crystal  symmetry  case  method  remark  top zone-centre optical mode [cm-1]  experiment
pyrochlore Ti2Lu2O7  No. 227  -0.5% uniaxial strain along [001]  DFT-PBEsol  without LO-TO splitting  791  -
Zn3HgSe3Te  No. 25  -  DFT-PBEsol  without LO-TO splitting  216  -
Zn3CdSe2Te2  No. 6  -  Stillinger-Weber (force field)  without LO-TO splitting  305  -
ZnSbS3  No. 12  -  PET-MAD-S 1.6+D3(BJ) (machine-learned potential)  without LO-TO splitting  353  -
Al4NbTi  No. 216  on the lattice of LuNbAl4  DFT (r2SCAN)  without LO-TO splitting  498  -
ordered Mg0.5Zn0.5Te  No. 26  -  DFT (r2SCAN)  without LO-TO splitting  260  -
Zr2Cu  No. 12  at 5 GPa  PET-MAD-S 1.6 (machine-learned potential)  without LO-TO splitting  245  -
Re3Si4  No. 139  at 16 GPa  hybrid DFT (HSE06)  without LO-TO splitting  476  -
V3Re  P4/mmm  -  DFT (r2SCAN)  without LO-TO splitting  338  -
ScZrIn  I4mm  -  DFT (r2SCAN)  without LO-TO splitting  227  -
Si5C3  R3m  -  DFT (r2SCAN)  without LO-TO splitting  815  -
PtCoMoTa  No. 47  -  DFT-PBEsol  without LO-TO splitting  250  -
SnSrSeO6  No. 149  on the lattice of SrSnTeO6  vdW-DF2  without LO-TO splitting  576  -
ZnNi2Pt  No. 119  -  MACE-MPA-0 (machine-learned potential)  without LO-TO splitting  228  -
AuAgCu2  No. 10  -  DFT-PBEsol  without LO-TO splitting  224  -
MnZr2Ta  No. 71  on the lattice of TaNb2Mn  MACE-MPA-0 (machine-learned potential)  without LO-TO splitting  268  -
CdSiO3  R-3  -  DFT (r2SCAN)  without LO-TO splitting  788  -
GaAl2InBAs5  No. 8  +3% biaxial strain in the (001) plane  DFT (r2SCAN)  without LO-TO splitting  573  -
ZrSiC2  No. 8  -  DFT-PBEsol  without LO-TO splitting  854  -
CdHg3S2Se2  No. 35  -  DFT (r2SCAN)  without LO-TO splitting  261  -
AuPt  No. 221  -  DFT (r2SCAN)  without LO-TO splitting  151  -
Ga4PAs2Sb  No. 82  -1% uniaxial strain along [110]  hybrid DFT (HSE06)  without LO-TO splitting  345  -
xenotime-type GdAsO4  -  +2.25% shear strain between [110] and [001]  PET-OMat-S (machine-learned potential)  without LO-TO splitting  827  unstrained GdAsO4 (I41/amd): highest zone-centre phonon 887 cm⁻¹ (polarised Raman)
Ag2Ga2STe3  C2  at 4.5 GPa  PET-MAD-S 1.6 (machine-learned potential)  without LO-TO splitting  347  -
Cd2MgSe3  No. 36  -  hybrid DFT (HSE06)  without LO-TO splitting  277  -
ZrAuPdAl  F-43m  -  DFT-PBEsol  without LO-TO splitting  223  -
CuCa2O3  No. 71  +1.5% uniaxial strain along [001]  DFT (r2SCAN)  without LO-TO splitting  679  unstrained CuCa2O3 (Immm): highest zone-centre phonon 670 cm⁻¹ (powder, FTIR transmission)
Ni2LaMgSb2  No. 164  -  hybrid DFT (HSE06)  without LO-TO splitting  250  -
ScPt2Ni  P4/mmm  -  optPBE-vdW  without LO-TO splitting  246  -
AlZnAgTi  No. 216  -  hybrid DFT (HSE06)  without LO-TO splitting  234  -
PbHgCuAgTe4  No. 82  on the lattice of AgCuHgGeTe4  DFT-PBEsol  without LO-TO splitting  211  -
CdGeBi2  No. 122  -  SevenNet-l3i5 (machine-learned potential)  without LO-TO splitting  159  -